According to DFT-PBEsol, ZrSiO4 (space group P-4m2) has a formation energy of -2.70 eV atom⁻¹. When ZrSiO4 (phase not stated) is measured, the formation enthalpy is -2036 kJ/mol (298 K).

At the DFT-PBE level, 18R-zinc sulfide shows a computed minimum direct band gap of 2.035 eV. In the lab, ZnS (zincblende, F-43m) shows a band gap of 3.68 eV (300 K).

At the DFT (LDA) level, ordered Sn0.5Si0.5O2 (space group F-43m) shows a formation energy of -2.23 eV atom⁻¹.

According to DFT-PBEsol, KGaSe2 (space group I-42d) (+2.4% biaxial strain in the (001) plane) has an elastic strain energy of 5.311 meV per atom and a mean biaxial stress (tension positive) of 1.297 GPa.

According to PBE0@PBE, GeSi2N4 (space group P2_1/m) has a computed E_g of 5.95 eV.

According to DFT-r2SCAN, Na2ZnV3O8 (space group R-3m) has a net magnetic moment μ of 0.21 μB per atom.

At the DFT-r2SCAN level, Ca2Ni6P5 (space group I4/mmm) (+3% strain along [001], no Poisson relaxation) shows a DOS near E_F (about ±0.4 eV) of 0.558 states/eV per atom.

According to DFT (LDA), FeTaO2Se2 (space group Cmmm) (remark: not the ground state; doubtful) has a DOS near E_F (about ±0.4 eV) of 0.679 states/eV per atom.

At the DFT-PBEsol level, ordered Mg0.25Zn0.75S (space group P3m1) (-3.6% strain along [0001], no Poisson relaxation) shows a minimum optical phonon frequency ω_min at the Γ point (imaginary modes negative) of 46.48 cm-1, a direction-averaged optical dielectric constant of 5.512, a long-wavelength refractive index n_∞ averaged over polarisation directions of 2.348 and a birefringence (n_e − n_o) of -0.026.

At the DFT-PBEsol level, YTi4Cu3O12 (space group Im-3) (uniaxially strained by -0.8% along [111]) shows a net magnetic moment μ of 0.00 μB per atom.

According to MACE-MPA-0 (machine-learned potential), NbVO4 (space group Cmmm) (+0.75% uniaxial strain along [001]) has an elastic strain energy of 0.516 meV per atom and a uniaxial stress σ (positive in tension) of 1.874 GPa.

According to DFT-PBEsol, Ga2AlAs3 (space group Cm) has a mass per unit volume of 4.755 g/cm3, an average nearest-neighbor distance of 2.453 Å, a unit-cell edge length a of 6.942 Å, a lattice constant b of 12.03 Å, a c-axis lattice parameter of 6.942 Å and a β (conventional cell) of 109.5 deg.

According to DFT-PBEsol, ordered Ge0.25Si0.75O2 (space group Immm) has a V/N of 8.2 Å3/atom.

According to optB86b-vdW, AgGaSeTe (space group P4mm) has a mean Fermi speed of 5.531 10⁵ m/s.

At the GFN1-xTB (tight binding) level, CuCl2 (copper(II) chloride) (space group P4/mmm) shows an elastic modulus C44 of -2.91 GPa.

At the PET-OMat-S (machine-learned potential) level, ZrSe2 (zirconium diselenide) (space group Fm-3m) shows an elastic modulus C11 of 170.1 GPa, an elastic modulus C12 of 32.50 GPa and an elastic modulus C44 of -4.23 GPa.

According to MACE-MPA-0 (machine-learned potential), ScInTe2Se (space group P2/m) has a V/N of 27.6 Å3/atom.

According to TPSS, PdNi (space group P-3m1) has a DOS near E_F (about ±0.2 eV) of 1.800 states/eV per atom, a mean Fermi speed of 2.181 10⁵ m/s, a spin polarisation near the Fermi level of -73.55 % and a highest spin moment of any atom of 0.792 μB.

At the DFT-PBEsol level, Co2Ni3Si10 (space group I4/mmm) (-1.5% (001) biaxial strain) shows a DOS near E_F (about ±0.4 eV) of 0.173 states/eV per atom, an elastic strain energy of 4.189 meV per atom and a mean biaxial stress (tension positive) of -3.615 GPa.

According to DFT-r2SCAN, In4Al2NSb5 (space group P3m1) has a DOS near E_F (about ±0.4 eV) of 0.121 states/eV per atom.

According to WC, Sn9C (space group Cm) has a DOS near E_F (about ±0.2 eV) of 0.146 states/eV per atom.

At the PET-MAD-S 1.6 (machine-learned potential) level, a two-dimensional structure of NbSe2 (niobium diselenide) (isotropic in-plane strain of +2.4%) shows an elastic strain energy of 11.86 meV per atom and an average in-plane stress σ_2D (+ tensile, − compressive) of 2.191 N/m.

According to DFT-PBEsol, 4H-silicon carbide (+2.4% equibiaxial strain in (0001), other strain components zero) has an elastic strain energy of 21.02 meV per atom and a mean biaxial stress (tension positive) of 13.18 GPa.

According to PET-OMat-S (machine-learned potential), Ca2MnVO6 (space group P4/mmm) has a shear modulus (VRH average) of 83.69 GPa and an aggregate Young's modulus Y (VRH) of 212.9 GPa.

According to DFT (LDA), HfNbGe2O8 (space group P-4m2) (at the lattice parameters of HfNbTi2O8) has a DOS near E_F (about ±0.4 eV) of 0.167 states/eV per atom.

At the DFT-PBE level, α-gallium phosphate (space group P3_121) (+1% (0001) biaxial strain) shows a unit-cell edge length a of 5.060 Å, a c-axis lattice parameter of 11.20 Å, a mass per unit volume of 3.304 g/cm3, an average nearest-neighbor distance of 1.596 Å, a minimum distance from Ga to its nearest neighbors of 1.841 Å and a longest Ga bond length in the first coordination shell of 1.847 Å. When unstrained GaPO4 (P3121) is measured, a = 4.92 Å (powder, X-ray diffraction). When unstrained GaPO4 (trigonal, P3121) is measured, the density is 3.567 g/cm³.

According to DFT-PBE, NdAlSi (space group I41md) (-1.5% biaxial strain in the (001) plane) has a unit-cell edge length a of 4.192 Å, a c-axis lattice parameter of 14.70 Å, a mass per unit volume of 5.127 g/cm3, an average nearest-neighbor distance of 2.684 Å, a minimum distance from Al to its nearest neighbors of 2.427 Å and a longest Al bond length in the first coordination shell of 2.439 Å. When unstrained NdAlSi (I41md) is measured, a = 4.197, c = 14.492 Å (single crystal, 100 K, single-crystal neutron diffraction).

At the DFT-r2SCAN level, tetragonal ZrOS (space group P4/nmm) (-3% uniaxial strain along [110], other dimensions held) shows a computed minimum direct band gap of 1.036 eV.

At the DFT-PBE level, ZrMoN2 (space group P-3m1) (+1.5% biaxial strain in the (11-20) plane) shows a unit-cell edge length a of 2.995 Å, a c-axis lattice parameter of 5.932 Å, a mass per unit volume of 7.856 g/cm3, an average nearest-neighbor distance of 2.241 Å, a minimum distance from Mo to its nearest neighbors of 2.212 Å and a longest Mo bond length in the first coordination shell of 2.218 Å.

At the MACE-MPA-0 (machine-learned potential) level, AlNbO4 (space group Pmn21) shows a bulk elastic modulus of 122 GPa.

At the DFT-HSE06 level, a two-dimensional structure of SnGeRhVTe6 (isotropic in-plane strain of +2.4%) shows a computed E_g of 1.16 eV.

According to rev-vdW-DF2, Sn7SiC8 (space group P3m1) (on the lattice of Ge7SiC8) has a DOS near E_F (about ±0.4 eV) of 0.177 states/eV per atom.